compound; space group; system; method; calculated band-gap energy [eV]; observed
ZnHgS2; Pmn21; -1.5% biaxial strain in the (001) plane; hybrid DFT (HSE06); 1.50; -
wurtzite ZnTe; P6_3mc; -; DFT (r2SCAN); 1.83; ZnTe (P63mc): band gap = 2.3 eV (nanostructure, micro-photoluminescence of single nanowires at room temperature)
lithium titanium nitride (Li2TiN2); P-3m1; on the lattice of Li2HfN2; DFT (PBEsol); 1.03; -
CaAlSi; Cmcm; -; hybrid DFT (HSE06); 0.00; CaAlSi (phase not stated): band gap = 0 eV (a metal, no gap)
Ru5Cu intermetallic; P-6m2; -; OFR2; 0.00; -
TaNb3Mo4; Pmmm; +1.6% uniaxial strain along [010], other dimensions held; hybrid DFT (HSE06); 0.00; -
magnesium titanium oxide (MgTiO3); C2/m; on the lattice of MgSiO3; evGW@r2SCAN; 7.51; unstrained MgTiO3 (geikielite, R-3): band gap = 3.7 eV
Ag5Cu3 intermetallic; P4/mmm; -0.75% uniaxial strain along [110]; DFT-LDA; 0.00; -